We ran DFT-PBE on Y2BiAlO6 [Fm-3m] and found that its volume per atom is 13.5 Å3/atom.
When Ge2CO2 [I-4m2] is calculated with MACE-MPA-0+D3(BJ) (machine-learned potential), the volume per atom is 12.4 Å3/atom.
When MnAl4 [Im-3m] is calculated with PET-OMat-S (machine-learned potential), the volume per atom is 17.7 Å3/atom.
When ZrOS [P213] is calculated with DFT-PBE, the calculated band gap is 2.46 eV.
When ThCr2Si2-type BaRh2As2 [I4/mmm] (-1% [100] uniaxial strain) is calculated with PW91, the electronic density of states near the Fermi level (within about 0.2 eV) is 0.715 states/eV per atom, the energy difference ΔE with respect to the unstrained lattice is 0.595 meV atom⁻¹ and the uniaxial stress σ (positive in tension) is -1.013 GPa.
We ran LAK on PbSrTi2O6 [P4mm] and found that its hole conductivity effective mass (directional harmonic mean) is 1.528 mₑ.
We ran MACE-MPA-0 (machine-learned potential) on MgAg4Cd2Sn [R-3m] and found that its stiffness matrix element C11 is 89.32 GPa, its stiffness matrix element C12 is 49.97 GPa, its stiffness matrix element C13 is 40.29 GPa, its stiffness matrix element C33 is 87.97 GPa and its stiffness matrix element C44 is 8.54 GPa.
We ran DFT-PBEsol on ZnZr2 [I4/mmm] and found that its electronic density of states near the Fermi level (within about 0.2 eV) is 1.085 states/eV per atom and its mean Fermi speed is 3.325 10⁵ m/s.
When LiCu3In2 [P63/mmc] is calculated with DFT-PBE, the volume per atom is 18.9 Å3/atom.
We ran rVV10 on Ca3Ag3AsP2 [P-62m] (ordered, space group P-62m, 44% unlike pairs) (remark: doubtful: it includes the strain energy of another functional's geometry) and found that its ΔE relative to the P-62m ordered structure (67% unlike pairs) is 6.578 meV atom⁻¹.
When Tl2SnF6 [P-3m1] (keeping the Cs2SnF6 lattice) is calculated with rSCAN, the calculated band gap is 4.95 eV.
We ran DFT-PBEsol on FeB [Pnma] (under biaxial strain of +2% in the (010) plane, other dimensions fixed) and found that its electronic density of states near the Fermi level (within about 0.2 eV) is 0.823 states/eV per atom, its electron spin polarization in an energy window around EF is -71.95 %, its maximum local spin moment is 1.231 μB and its avg. in-plane stress (+ = tension) is 12.41 GPa. In experiments on unstrained FeB (Pnma), the ordered moment is 1.1 μB (for Fe, 4 K, magnetisation).
When MnPSe3 [R-3] is calculated with rev-vdW-DF2 (remark: not the ground state), the volume per atom is 22.6 Å3/atom.
When Cd3HgTe4 [Pm] is calculated with B3LYP, the calculated band gap is 1.22 eV. As measured, Cd0.75Hg0.25Te (alloy, F-43m) has an optical gap of 1.15 eV (film, electrodeposited as x = 0.72, annealed at 300 C with Hg loss, optical absorption).
When gray selenium (Se) (under biaxial strain of -3.6% in the (10-10) plane, other dimensions fixed) is calculated with PBE+D3(BJ), the lowest q = 0 optical phonon frequency ν_opt (minus sign if imaginary) is 141.8 cm⁻¹.
When Ta2NbVO10 [Pm] (uniaxial strain ∥ [001]: +1.5%, transverse dimensions constant) is calculated with SCAN, the calculated lowest direct band-gap energy E_dir is 1.857 eV.
When half-Heusler LiZnAs [F-43m] is calculated with PBEsol+D3, the volume per atom is 16.6 Å3/atom.
We ran MS2 on CoPt2NiSi4 [Pm] (under 3 GPa) and found that its electronic density of states near the Fermi level (within about 0.2 eV) is 0.281 states/eV per atom.
We ran DFT-PBE on Be12Pt [I4/mmm] (+2.25% uniaxial strain along [001], other dimensions held) and found that its lowest q = 0 optical phonon frequency ν_opt (minus sign if imaginary) is 86.63 cm⁻¹.
We ran LAK on TiNb3CN3 [P4/mmm] (biaxially strained by +2% in the (001) plane) and found that its calculated band gap is 0.00 eV.
We ran DFT-PBEsol on ordered Mg0.5Zn0.5O [R3m] (biaxially strained by +2.4% in the (0001) plane) and found that its lowest q = 0 optical phonon frequency ν_opt (minus sign if imaginary) is 124.6 cm⁻¹ and its average electronic part of the relative permittivity is 3.959.
We ran DFT (r2SCAN) on kieserite-type H2FeSO5 (sheared by +2.25% between the [100] and [010] axes) (remark: not the ground state) and found that its calculated band gap is 1.12 eV.
We ran DFT (r2SCAN) on GaBAs2 [P-4m2] (keeping the AlBAs2 lattice) and found that its arithmetic mean of the Voigt and Reuss shear moduli is 72.72 GPa, its Hill-averaged Young's modulus is 174.0 GPa, its stiffness matrix element C11 is 203.0 GPa, its stiffness matrix element C12 is 25.53 GPa and its stiffness matrix element C13 is 53.60 GPa.
When CsCl-type LaHg [Pm-3m] is calculated with vdW-DF-cx, the electronic density of states near the Fermi level (within about 0.2 eV) is 1.322 states/eV per atom and the mean Fermi speed is 3.720 10⁵ m/s.
We ran PBE+D3(BJ) on HfSnS4 [P-3m1] and found that its ρ_calc is 5.321 g cm⁻³, its average nearest-neighbor distance is 2.561 Å, its a is 3.636 Å, its cell parameter along the c axis is 11.59 Å and its avg. NN distance at the S site (3 neighbors) is 2.561 Å.
When Cs2CuScI6 [Fm-3m] is calculated with PET-MAD-S 1.6 (machine-learned potential), the volume per atom is 38.9 Å3/atom.
When TaVS5 [P2/m] (under 6 GPa) is calculated with r²SCAN+rVV10, the electronic density of states near the Fermi level (within about 0.4 eV) is 0.415 states/eV per atom.
We ran DFT-PBEsol on ordered Hf0.25Zr0.5Ti0.25O2 [C222] and found that its electron effective mass m* is 0.82 mₑ.
When fcc Co is calculated with SevenNet-0 (machine-learned potential), the volume per atom is 10.9 Å3/atom. In experiments on Co (Fm-3m), the volume is 11.13 Å³/atom (diffraction).
When WSb2 [Fdd2] is calculated with DFT-PBE, the ρ_calc is 10.02 g cm⁻³, the average nearest-neighbor distance is 2.707 Å, the a is 13.01 Å, the b is 14.09 Å, the cell parameter along the c axis is 6.185 Å and the avg. NN distance at the W site (6 neighbors) is 2.763 Å.
We ran DFT-PBE on In2AsSb [C222] (-1.5% uniaxial strain along [100], other dimensions held) and found that its average nearest-neighbor distance is 2.915 Å, its minimum distance from In to its nearest neighbors is 2.871 Å and its longest center-to-vertex distance in the In coordination polyhedron is 3.137 Å.
When Ag2ZnSiH8 [P3m1] is calculated with DFT-PBE, the electronic density of states near the Fermi level (within about 0.4 eV) is 0.134 states/eV per atom.